First-principles data

Crystal & Symmetry & Case & experiment & Theory & Remark & Work function [eV] \\
\hline
Sn$_2$ZrS$_6$ & - & P at the S position ($\mathrm{P_{S}}$) (next to 1 Sn and 2 Zr) in a sheet, with 8.33% phosphorus & - & DFT-PBEsol & doubtful & 6.19 \\
Si$_3$CGe$_2$(100) surface & I$\bar{4}$m2 & thickness t = 7.2 Å & - & DFT (LDA) & - & 4.77 \\
SnGeHf2O6 & - & Nb substituting for Hf in a sheet, 1 in 6 & - & DFT-PBEsol & doubtful & 3.65 \\
AgZn3 & P-6m2 & (11-20) surface, 5.7 Å film & - & DFT-PBE & - & 4.26 \\
Ti & Fm-3m & (001) surface, 12.3 Å film & Ti (P63/mmc): work function 4.1 eV (approximate value, photoelectric threshold) & DFT-PBEsol & - & 4.15 \\
WMoC & R3m & (11-20) surface, 7.5 Å film & - & PW91 & - & 4.19 \\
PdSe$_2$(110) surface & Pa$\bar{3}$ & thickness t = 4.4 Å & PdSe2 (puckered pentagonal layered, Pbca): work function 4.88 eV (film, 20 layers, Kelvin probe force microscopy) & DFT-PBE & - & 4.92 \\
NbSiAs & - & (100) slab, ≈10 Å thick, As → Sn substitution at the outermost As sites & - & WC & - & 4.22 \\